Simulation summary

C₉H₅N (P1̄, no. 2), +3% biaxial strain in the (010) plane
functional: r2SCAN+D3(BJ)
average volume per atom: 11.3 Å^3/atom
observed: unstrained C9H5N (P-1): volume = 11.57 Å³/atom (173 K, diffraction)

TlInAl₂Po₄ (P4/mcc, no. 124)
functional: PBEsol
formation enthalpy: -0.20 eV atom⁻¹